Calculated properties

compound; symmetry; system; theory; calculated largest eigenvalue gap in the neighborhood of the Fermi level [eV]; calculated ε(lowest unoccupied) − ε(highest occupied) [eV]; experiment
CsKH2F4; #97; neutral Cs vacancy (V_Cs), biaxially strained by -1.5% in the (001) plane, cell of 32 atoms; PBE+D3; 6.656; 0.000; -
MgCr2O4; #141; Cl dopant on an O site (Cl_O), on 1 of 16 sublattice sites; DFT-PBEsol; 1.024; 0.000; MgCr2O4 (Fd-3m): optical gap 1.95 eV (nanostructure, diffuse reflectance)